First-principles data

SnSi3 [Pmmn, #59] by HSE06 hybrid DFT → lattice constant a 4.031 Å, lattice constant b 8.075 Å, lattice constant c 5.735 Å, density 3.611 g/cm³, mean distance to the nearest neighbour 2.401 Å, shortest distance between two atoms other than H 2.349 Å
chalcopyrite-type zinc germanium phosphide, Si_{P}, 1/16 substitution by r2SCAN meta-GGA → lattice constant a 5.439 Å, lattice constant c 10.81 Å, mean distance from the doped site to its 4 nearest neighbours 2.380 Å, change in volume per atom 0.430 %
RbBC4N4 (rubidium tetracyanoborate) [I4_1/a, #88] by r2SCAN meta-GGA → lattice constant a 7.119 Å, lattice constant c 14.63 Å; vs expt.: a = 7.135 Å (X-ray diffraction)
CuMgPI [Pmm2, #25], Te_{P}, doped with 12.5% tellurium by r2SCAN meta-GGA → lattice constant a 3.753 Å, lattice constant b 4.348 Å, lattice constant c 6.469 Å, mean distance from the doped site to its 4 nearest neighbours 2.686 Å, change in volume per atom 2.310 %
Mo14WTa [P4/mmm, #123] by r2SCAN meta-GGA → lattice constant a 6.320 Å, lattice constant c 6.320 Å
AlPt2 [Pnma, #62] by r2SCAN meta-GGA → lattice constant a 5.413 Å, lattice constant b 4.074 Å, lattice constant c 7.941 Å
LaLiGe2 [Pnma, #62], Al_{Ge} (4-fold site), 1/16 substitution by r2SCAN meta-GGA → lattice constant a 7.929 Å, lattice constant b 4.029 Å, lattice constant c 10.92 Å, mean distance from the doped site to its 4 nearest neighbours 2.618 Å, change in volume per atom 0.827 %
Pd5Se2 [C2/c, #15] by r2SCAN meta-GGA → lattice constant a 13.72 Å, lattice constant b 6.071 Å, lattice constant c 5.537 Å, density 9.966 g/cm³, mean distance to the nearest neighbour 2.488 Å, β of the conventional cell 94.41 °
SrCu2O3 [Cmmm] by r2SCAN meta-GGA → lattice constant a 3.927 Å, lattice constant b 11.47 Å, lattice constant c 3.513 Å; vs expt.: a = 3.93 Å (290 K, powder X-ray diffraction, on the paper's own axes)
Al2Bi2SrO7 [R32, #155], Si_{Al}, 1/8 substitution by r2SCAN meta-GGA → lattice constant a 5.421 Å, lattice constant c 23.17 Å, mean distance from the doped site to its 4 nearest neighbours 1.636 Å, change in volume per atom -1.282 %
stannite-type HgCu2GeS4, Mo_{Hg}, 1/4 substitution by r2SCAN meta-GGA → lattice constant a 5.499 Å, lattice constant c 10.47 Å, mean distance from the doped site to its 4 nearest neighbours 2.314 Å, change in volume per atom -0.532 %
Mg2KCsSb2 [P4mm, #99] by HSE06 hybrid DFT → lattice constant a 4.871 Å, lattice constant c 8.874 Å, density 3.661 g/cm³, mean distance to the nearest neighbour 3.190 Å, mean distance from Sb to its 4 nearest neighbours 2.930 Å